Computed values

Compound & Symmetry & Functional & Volume [Å3/atom] & experimental value \\
\hline
CuHfSc & P4/mmm, no. 123 & DFT (r2SCAN) & 18.9 & - \\
Cd$_3$Se$_2$Te & P3m1, no. 156 & DFT (r2SCAN) & 30.9 & - \\
AlInLi$_2$S$_4$ & I$\bar{4}$2m, no. 121 & DFT (PBEsol) & 20.7 & - \\
In$_2$N$_4$SiZn & I$\bar{4}$2m, no. 121 & PBE0 & 12.7 & - \\
Li5AgCu4 & Cmmm & DFT (r2SCAN) & 13.7 & - \\
CdO & Fm-3m & optB88-vdW & 13.5 & volume = 12.94 Å³/atom (diffraction) \\
AlMgN$_3$Si & P2$_1$, no. 4 & MS-B86bl & 10.7 & - \\
CSc$_3$Si & Pm$\bar{3}$m, no. 221 & SevenNet-l3i5 (machine-learned potential) & 17.5 & - \\